Computed values

Ag2ZnSiO4 [#7], +3% equibiaxial strain in (001)
functional: r²SCAN
remark: without LO-TO splitting
top optical phonon: 915 cm-1

V2Zn5Pt [#21]
functional: PET-OMat-S (machine-learned potential)
remark: without LO-TO splitting
top optical phonon: 242 cm-1

Ba2Cu2In [#71]
functional: PET-MAD-S 1.6 (machine-learned potential)
remark: without LO-TO splitting
top optical phonon: 121 cm-1

SrSiN2 [#122]
functional: PBEsol
remark: without LO-TO splitting
top optical phonon: 914 cm-1

zinc silicon nitride [#122], -1% equibiaxial strain in (110)
functional: PET-OMat-S (machine-learned potential)
remark: without LO-TO splitting
top optical phonon: 880 cm-1

ordered Cd0.75Hg0.25S0.5Se0.5 [#160]
functional: PBEsol
remark: without LO-TO splitting
top optical phonon: 284 cm-1

magnesium telluride [#166], +2% axial strain along [11-20] at fixed cross-section
functional: HSE06+D3
remark: without LO-TO splitting
top optical phonon: 251 cm-1

SnMoS4 [Cm], +4.5% biaxial strain in the (100) plane
functional: rVV10
remark: without LO-TO splitting
top optical phonon: 351 cm-1

MgZn2PBr3 [#6], with the lattice vectors of CdZn2PBr3
functional: r²SCAN
remark: without LO-TO splitting
top optical phonon: 396 cm-1

AgInSe2 [R-3m], +1.5% uniaxial strain along [1-100], other dimensions held
functional: PBEsol
remark: without LO-TO splitting
top optical phonon: 160 cm-1
experimental value: unstrained AgInSe2 (I-42d): highest zone-centre phonon = 219 cm⁻¹ (single crystal, polarised far-infrared reflectivity at room temperature)

Ba2MgCu [R3m]
functional: HISS
remark: without LO-TO splitting
top optical phonon: 201 cm-1

ZrSSe [P21/m]
functional: rVV10
remark: without LO-TO splitting
top optical phonon: 302 cm-1

Ag2CdVS2Te2 [#42]
functional: PBEsol
remark: without LO-TO splitting
top optical phonon: 411 cm-1

W3SiGe5 [#5], +1.8% shear deformation between [001] and [010]
functional: PET-MAD-S 1.6 (machine-learned potential)
remark: without LO-TO splitting
top optical phonon: 354 cm-1

CaAlF6 [#225], +1.5% axial strain along [111] at fixed cross-section
functional: PET-MAD-S 1.6 (machine-learned potential)
remark: without LO-TO splitting
top optical phonon: 590 cm-1

barium silicide [#191]
functional: r²SCAN
remark: without LO-TO splitting
top optical phonon: 431 cm-1
experimental value: BaSi2 (orthorhombic, Pnma): highest zone-centre phonon = 486 cm⁻¹ (film, Raman microscopy)

ordered Ca0.2Ba0.8Se0.6S0.4 [#8]
functional: PET-OMat-S (machine-learned potential)
remark: without LO-TO splitting
top optical phonon: 209 cm-1

CaZnSi [#12]
functional: PBEsol
remark: without LO-TO splitting
top optical phonon: 357 cm-1

Hf3B4 [#71]
functional: HSE06
remark: without LO-TO splitting
top optical phonon: 750 cm-1

CsAuCdTe2 [#67]
functional: MACE-MPA-0 (machine-learned potential)
remark: without LO-TO splitting
top optical phonon: 190 cm-1

BeZn5Te6 [#156]
functional: r²SCAN
remark: without LO-TO splitting
top optical phonon: 459 cm-1

B4P3Sb [P3m1], +0.5% uniaxial strain along [1-100]
functional: GFN1-xTB (tight binding)
remark: without LO-TO splitting
top optical phonon: 780 cm-1

wurtzite beryllium selenide [#186], +3% shear deformation between [1-100] and [11-20]
functional: PBEsol
remark: without LO-TO splitting
top optical phonon: 565 cm-1
experimental value: BeSe (F-43m): highest zone-centre phonon = 501 cm⁻¹ (film, Raman scattering)

ordered Hg0.25Cd0.75Te [#121]
functional: PBEsol
remark: without LO-TO splitting
top optical phonon: 154 cm-1

ZnSnSSe [#166]
functional: PET-MAD-S 1.6 (machine-learned potential)
remark: without LO-TO splitting
top optical phonon: 259 cm-1

RbTlIn2Cl4 [#10]
functional: r²SCAN
remark: without LO-TO splitting
top optical phonon: 148 cm-1

CrMn2Ni [#123], under uniaxial strain of +1.5% in the [100] direction
functional: PET-OMat-S (machine-learned potential)
remark: without LO-TO splitting
top optical phonon: 259 cm-1

ScBa2TaO6 [#38]
functional: PBEsol
remark: without LO-TO splitting
top optical phonon: 747 cm-1

NbWGe2Si2 [#99]
functional: PBEsol
remark: without LO-TO splitting
top optical phonon: 377 cm-1

Cs4Cu3Ag [#25], +2% (001) biaxial strain, out-of-plane dimension fixed
functional: PET-OMat-S (machine-learned potential)
remark: without LO-TO splitting
top optical phonon: 168 cm-1

V9Ti2Re [#65], +3% (010) biaxial strain, out-of-plane dimension fixed
functional: r²SCAN
remark: without LO-TO splitting
top optical phonon: 250 cm-1

famatinite-type Cu3AsSe4, +4.5% shear deformation between [110] and [001]
functional: PET-MAD-S 1.6 (machine-learned potential)
remark: without LO-TO splitting
top optical phonon: 226 cm-1